First-principles data

monoclinic Cu3In2GaSe6 (C2); r2SCAN+rVV10; shear modulus: 25 GPa; Young's modulus: 68 GPa
alpha-Bi2Te3; r2SCAN+D4; shear modulus: 17 GPa; Young's modulus: 42 GPa [experimental value: shear modulus = 18 GPa (polycrystal, 300 K, resonant ultrasound), Young's modulus = 47 GPa (polycrystal, 300 K, resonant ultrasound)]